Simulation summary

formula  space group  system  method  remark  result  measured
InI  P63/mmc  -  GGA-PBEsol  -  energy of formation -0.46 eV per atom  InI (Cmcm): formation enthalpy = -27.8 kcal/mol (298 K)
CdAl$_{7}$  P4/mmm, No. 123  -  r²SCAN  -  lowest optical phonon at the zone centre (negative if imaginary) 100.6 cm⁻¹  -
NbGa$_{2}$  P6$_{2}$22, No. 180  -  PET-MAD-S 1.6 (machine-learned potential)  doubtful: the cell is unstable against strain in DFT  elastic constant C11 167.2 GPa; elastic constant C12 93.81 GPa; elastic constant C13 77.42 GPa; elastic constant C33 276.3 GPa; elastic constant C44 -9.18 GPa  -
YFe$_{8}$Al$_{4}$  I4/mmm, No. 139  -  GGA-PBE  -  largest spin moment on one atom 2.210 μB  -
MnAl$_{4}$  Im-3m, No. 229  -  PET-OMat-S (machine-learned potential)  -  volume 17.7 Å³ per atom  -
SbNbS4  I-4  -  r²SCAN+D3(BJ)  -  calculated smallest direct gap 0.717 eV  -
rock salt titanium mononitride  -  -4.5% biaxial strain in the (001) plane, other dimensions held  DFT-LDA  -  density of states within about 0.2 eV of the Fermi level 0.346 states/eV per atom; mean Fermi velocity 8.140 10⁵ m/s; energy relative to the unstrained cell 115.6 meV/atom; mean in-plane stress, positive in tension -49.87 GPa  -
Ba2TiSnO6  Fm-3m  at 6 GPa  CHGNet 0.3.0 (machine-learned potential)  -  volume 13.4 Å³ per atom  -
ordered AlTe$_{0.25}$Se$_{0.5}$S$_{0.25}$  P3m1, No. 156  -  PBE+D3(BJ)  -  volume 25.2 Å³ per atom  -
fcc copper  -  -1% biaxial strain in the (001) plane  GGA-PBE  doubtful: the differences between the cells may be largely numerical noise or rounding  density of states within about 0.2 eV of the Fermi level 0.305 states/eV per atom  -
Ni4GeSi3  Pm  -  PW91  -  calculated band gap 0.00 eV  -
Ga5AlN6  Cm  +3% biaxial strain in the (001) plane  PET-OMAD-S+D3(BJ) (machine-learned potential)  -  energy relative to the unstrained cell 20.37 meV/atom; mean in-plane stress, positive in tension 9.506 GPa  -
HfRuCoNi  F-43m, No. 216  -  PBE+rVV10L  -  density of states within about 0.2 eV of the Fermi level 0.747 states/eV per atom; mean Fermi velocity 1.911 10⁵ m/s; spin polarisation near the Fermi level -63.98 %; largest spin moment on one atom 1.817 μB  -
iron monoboride  Cmcm, No. 63  -  GGA-PBE  -  volume 8.0 Å³ per atom  FeB (Pnma): volume = 8.23 Å³/atom (300 K, diffraction)
NiPb$_{3}$P$_{4}$  I-42m, No. 121  +2% biaxial strain in the (100) plane  MACE-MPA-0 (machine-learned potential)  -  volume 26.2 Å³ per atom  -
Fe$_{3}$Co$_{2}$Ni  P2/m, No. 10  +2% biaxial strain in the (100) plane  MEAM (force field)  -  volume 11.9 Å³ per atom  -
PbAs$_{2}$S$_{4}$  Pnma, No. 62  -0.75% uniaxial strain along [001]  GGA-PBE  -  lattice constant a 9.520 Å; lattice constant b 3.760 Å; lattice constant c 18.43 Å; density 4.885 g/cm³; mean distance to the nearest neighbour 2.423 Å; shortest distance from As to its first shell of neighbours 2.277 Å  PbAs2S4 (Pnma): a = 7.89, b = 4.19, c = 19.62 Å (diffraction, on the paper's own axes); unstrained PbAs2S4 (sartorite, P21/c): density = 5.1 g/cm³ (directly measured, natural mineral)
Na$_{3}$AgS$_{2}$  Ibam, No. 72  +1% biaxial strain in the (001) plane  RPBE  -  energy relative to the unstrained cell 0.808 meV/atom; mean in-plane stress, positive in tension 0.475 GPa  -
lithium aluminum ditelluride  R3m, No. 160  -  PBE+D3(BJ)  -  calculated band gap 0.36 eV  -
Li$_{2}$PbGeTe$_{4}$  I-4, No. 82  -  GGA-PBEsol  -  energy of formation -0.36 eV per atom  -
ZrAu$_{4}$  Pnma, No. 62  +3.38% shear strain between [100] and [010]  EAM (force field)  -  energy relative to the unstrained cell 1.213 meV/atom; shear stress 0.601 GPa  -
InCo7O12  Im-3  -  PBE+U  -  net moment 0.10 μB per atom  -
ordered VW$_{0.5}$Mo$_{0.5}$S$_{4}$  P-6m2, No. 187  +2% uniaxial strain along [1-100]  HSE  -  net moment 0.17 μB per atom  -
BiGa$_{2}$N$_{3}$  Cm, No. 8  -  PET-MAD-S 1.6 (machine-learned potential)  without LO-TO splitting  top optical phonon 715 cm⁻¹  -